Calculated properties

According to PBE, ordered W0.5Mo0.5 (space group Cmme) has a lattice constant a of 3.170 Å, a lattice constant b of 4.492 Å, a lattice constant c of 8.984 Å, a density of 14.53 g/cm³, a mean distance to the nearest neighbour of 2.744 Å and a shortest distance from W to another atom of 2.749 Å. According to r2SCAN, Ca2HgH6 (space group I4/mmm) has a lattice constant a of 4.030 Å, a lattice constant c of 12.61 Å, a density of 4.650 g/cm³ and a mean distance to the nearest neighbour of 2.083 Å. At the PBE level, FeRuCo2Ni2 (space group Pm) (+1% [010] uniaxial strain) shows a lattice constant a of 4.387 Å, a lattice constant b of 2.563 Å, a lattice constant c of 6.204 Å, a density of 9.335 g/cm³, a mean distance to the nearest neighbour of 2.508 Å and a shortest distance from Fe to its first shell of neighbours of 2.539 Å. According to rev-vdW-DF2, Ge2As2Te5 (space group P-3m1) has a lattice constant a of 4.149 Å, a lattice constant c of 16.68 Å, a density of 6.231 g/cm³, a mean distance to the nearest neighbour of 2.915 Å, a shortest distance from As to its first shell of neighbours of 2.857 Å and a longest distance from As to its first shell of neighbours of 3.028 Å. When it is measured, a = 4.084, c = 17.01 Å (trigonal) and the density is 6.3 g/cm³ (trigonal, X-ray density). According to PBE+D3(BJ), BiSb3Te6 (space group Cm) (ε_biax = +1.2% in the (100) plane) has a lattice constant a of 19.86 Å, a lattice constant b of 4.352 Å, a lattice constant c of 7.546 Å, a density of 6.876 g/cm³, a mean distance to the nearest neighbour of 3.047 Å and a shortest distance from Bi to its first shell of neighbours of 3.080 Å. According to PBE+D3(BJ), AlBP2 (space group P-3m1) (at 2 GPa) has a lattice constant a of 3.227 Å, a lattice constant c of 12.35 Å, a density of 2.973 g/cm³, a mean distance to the nearest neighbour of 2.095 Å, a shortest distance from B to its first shell of neighbours of 1.920 Å and a longest distance from B to its first shell of neighbours of 1.920 Å. According to PBE, HfZrGeSiO8 (space group I-4) (-0.8% biaxial strain in the (001) plane) has a lattice constant a of 4.798 Å, a lattice constant c of 10.71 Å, a density of 6.712 g/cm³, a mean distance to the nearest neighbour of 1.792 Å, a shortest distance from O to its first shell of neighbours of 1.668 Å and a longest distance from O to its first shell of neighbours of 1.780 Å. At the r2SCAN level, ordered CdSe0.25Te0.75 (space group Cm) (ε_biax = -1.2% in the (100) plane) shows a lattice constant a of 16.98 Å, a lattice constant b of 4.511 Å, a lattice constant c of 7.794 Å, a density of 5.708 g/cm³, a mean distance to the nearest neighbour of 2.742 Å and a shortest distance from Te to its first shell of neighbours of 2.794 Å. At the PBE level, Ge2SiN4 (space group R3m) shows a lattice constant a of 5.757 Å, a lattice constant c of 14.09 Å, a density of 5.651 g/cm³ and a mean distance to the nearest neighbour of 1.882 Å. According to PBE+D3(BJ), Re2WTiTe8 (space group Pm) (at 1.5 GPa) has a lattice constant a of 6.294 Å, a lattice constant b of 3.433 Å, a lattice constant c of 13.08 Å, a density of 9.583 g/cm³, a mean distance to the nearest neighbour of 2.706 Å and a shortest distance from W to its first shell of neighbours of 2.686 Å. At the PBE+D3(BJ) level, PbZnSSe (space group P3m1) shows a lattice constant a of 3.918 Å, a lattice constant c of 15.19 Å, a density of 6.311 g/cm³ and a mean distance to the nearest neighbour of 2.553 Å. At the PBE level, ordered MnSe0.5Te0.5 (space group P-6m2) (ε_biax = -1.2% in the (0001) plane) shows a lattice constant a of 3.874 Å, a lattice constant c of 6.397 Å, a density of 6.321 g/cm³, a mean distance to the nearest neighbour of 2.717 Å, a shortest distance from Te to its first shell of neighbours of 2.819 Å and a longest distance from Te to its first shell of neighbours of 2.819 Å. According to PBEsol, LiMnRhO4 (space group Imma) has a lattice constant a of 5.715 Å, a lattice constant b of 6.075 Å, a lattice constant c of 8.180 Å, a density of 5.351 g/cm³, a mean distance to the nearest neighbour of 1.927 Å and a shortest distance from Mn to its first shell of neighbours of 1.896 Å. According to PBEsol, ordered Hf0.5Zr0.5Se2 (space group R-3m) (ε_biax = -3% in the (0001) plane) has a lattice constant a of 4.799 Å, a lattice constant c of 18.71 Å, a density of 7.816 g/cm³, a mean distance to the nearest neighbour of 2.681 Å, a shortest distance from Hf to its first shell of neighbours of 2.651 Å and a longest distance from Hf to its first shell of neighbours of 2.801 Å. At the PBEsol level, ordered In0.75Ga0.25P (space group Amm2) (ε_biax = -1.5% in the (001) plane) shows a lattice constant a of 4.017 Å, a lattice constant b of 8.039 Å, a lattice constant c of 11.73 Å, a density of 4.718 g/cm³, a mean distance to the nearest neighbour of 2.441 Å and a shortest distance from Ga to its first shell of neighbours of 2.378 Å. According to PBE+U, KGdW2O8 (space group C2/c) has a lattice constant a of 11.13 Å, a lattice constant b of 10.79 Å, a lattice constant c of 7.468 Å and a β of the conventional cell of 130.6 °. In experiments on it, a = 10.652, b = 10.374, c = 7.582 Å (single crystal, single-crystal X-ray diffraction, on the paper's own axes). At the rev-vdW-DF2 level, SnBi4Te7 (space group P-3m1) (ε_biax = -0.75% in the (0001) plane) shows a lattice constant a of 4.405 Å, a lattice constant c of 24.33 Å, a density of 7.504 g/cm³, a mean distance to the nearest neighbour of 3.118 Å, a shortest distance from Bi to its first shell of neighbours of 3.080 Å and a longest distance from Bi to its first shell of neighbours of 3.276 Å. In the lab, unstrained SnBi4Te7 (P-3m1) shows a = 4.392, c = 23.99 Å. At the PBEsol level, GeSiO4 (space group P-421m) (-1% biaxial strain in the (001) plane) shows a lattice constant a of 4.262 Å, a lattice constant c of 5.614 Å, a density of 5.364 g/cm³, a mean distance to the nearest neighbour of 1.795 Å, a shortest distance from O to its first shell of neighbours of 1.780 Å and a longest distance from O to its first shell of neighbours of 1.881 Å. According to PBEsol, AgCuAl3 (space group P2/m) (+1% [100] uniaxial strain) has a lattice constant a of 5.335 Å, a lattice constant b of 4.095 Å, a lattice constant c of 7.493 Å, a density of 5.166 g/cm³, a mean distance to the nearest neighbour of 2.538 Å and a shortest distance from Al to its first shell of neighbours of 2.503 Å. At the r2SCAN level, HfS2 (space group Pca2_1) shows a lattice constant a of 6.372 Å, a lattice constant b of 6.054 Å, a lattice constant c of 6.154 Å, a density of 6.788 g/cm³ and a mean distance to the nearest neighbour of 2.526 Å. Measurements on HfS2 (hexagonal, P-3m1) find a density of 6 g/cm³. According to PBEsol, TiB (space group Pnma) (-1.6% biaxial strain in the (001) plane) has a lattice constant a of 5.964 Å, a lattice constant b of 2.986 Å, a lattice constant c of 4.559 Å, a density of 4.801 g/cm³, a mean distance to the nearest neighbour of 2.041 Å and a shortest distance from Ti to its first shell of neighbours of 2.302 Å. As measured, TiB (Pnma) has a = 6.14, b = 3.06, c = 4.57 Å (polycrystal, Debye-Scherrer X-ray powder diffraction, on the paper's own axes). As measured, unstrained TiB (orthorhombic, Pnma) has a density of 4.56 g/cm³ (theoretical (X-ray) density). According to PBEsol, MnCoB2 (space group Pmn21) (+1% uniaxial strain along [100]) has a lattice constant a of 3.040 Å, a lattice constant b of 5.197 Å, a lattice constant c of 3.967 Å, a density of 7.181 g/cm³, a mean distance to the nearest neighbour of 1.962 Å and a shortest distance from Co to its first shell of neighbours of 2.074 Å. At the PBEsol level, ilmenite NaBiO3 (space group R-3) shows a lattice constant a of 5.613 Å, a lattice constant c of 15.99 Å, a density of 6.396 g/cm³, a mean distance to the nearest neighbour of 2.159 Å, a shortest distance from Bi to its first shell of neighbours of 2.110 Å and a longest distance from Bi to its first shell of neighbours of 2.160 Å. Experiment gives it a = 5.567, c = 15.989 Å (diffraction) and a density of 6.5 g/cm³ (given as relative density). At the PBEsol level, ScTiC2 (space group R-3m) (-1% [0001] uniaxial strain) shows a lattice constant a of 3.146 Å, a lattice constant c of 15.41 Å, a density of 4.407 g/cm³, a mean distance to the nearest neighbour of 2.196 Å, a shortest distance from Ti to its first shell of neighbours of 2.167 Å and a longest distance from Ti to its first shell of neighbours of 2.167 Å. According to PBE, TiMo (space group Cmmm) (-1.6% [010] uniaxial strain) has a lattice constant a of 3.193 Å, a lattice constant b of 4.592 Å, a lattice constant c of 4.333 Å, a density of 7.518 g/cm³, a mean distance to the nearest neighbour of 2.691 Å and a shortest distance from Mo to its first shell of neighbours of 2.691 Å. According to PBE+D3(BJ), ordered In0.25Ga0.75Se0.75S0.25 (space group P3m1) has a lattice constant a of 3.784 Å, a lattice constant c of 15.89 Å, a density of 4.994 g/cm³, a mean distance to the nearest neighbour of 2.489 Å, a shortest distance from Se to its first shell of neighbours of 2.477 Å and a longest distance from Se to its first shell of neighbours of 2.609 Å. At the PBEsol level, CoPdSi2 (space group P2_1) shows a lattice constant a of 4.590 Å, a lattice constant b of 4.613 Å, a lattice constant c of 4.606 Å, a density of 7.548 g/cm³, a mean distance to the nearest neighbour of 2.379 Å and a β of the conventional cell of 91.83 °. At the PBE level, KLaCr2O6 (space group P4/mmm) (under an applied pressure of 2 GPa) shows a lattice constant a of 3.868 Å, a lattice constant c of 7.538 Å, a density of 5.566 g/cm³, a mean distance to the nearest neighbour of 2.052 Å, a shortest distance from O to its first shell of neighbours of 1.818 Å and a longest distance from O to its first shell of neighbours of 1.951 Å. At the PBE level, DyMn16Ir12 (space group R3m) shows a lattice constant a of 13.38 Å and a lattice constant c of 8.251 Å. According to PBEsol, ordered SnS0.25Se0.5Te0.25 (space group Pmm2) (ε_biax = +2% in the (001) plane) has a lattice constant a of 4.293 Å, a lattice constant b of 6.129 Å, a lattice constant c of 8.366 Å, a density of 5.978 g/cm³, a mean distance to the nearest neighbour of 2.904 Å and a shortest distance from Sn to its first shell of neighbours of 2.807 Å. At the PBEsol level, Mn5O8 (space group C2/m) (-1.2% [010] uniaxial strain) (remark: doubtful: this method may have relaxed the cell to another structure than the given one) shows a lattice constant a of 9.599 Å, a lattice constant b of 5.590 Å, a lattice constant c of 4.872 Å, a density of 5.183 g/cm³, a mean distance to the nearest neighbour of 1.883 Å and a shortest distance from O to its first shell of neighbours of 1.854 Å. Experiment gives Mn5O8 (C2/m) a = 10.34, b = 5.72, c = 4.85 Å (powder X-ray diffraction, on the paper's own axes). Experiment gives unstrained Mn5O8 (monoclinic, C2/m) a density of 4.85 g/cm³ (293 K). According to PBE, Hf2Zr3CN4 (space group I4mm) (+1% [110] uniaxial strain) has a lattice constant a of 3.259 Å, a lattice constant c of 22.99 Å, a density of 9.501 g/cm³, a mean distance to the nearest neighbour of 2.273 Å, a shortest distance from Zr to its first shell of neighbours of 2.289 Å and a longest distance from Zr to its first shell of neighbours of 2.351 Å.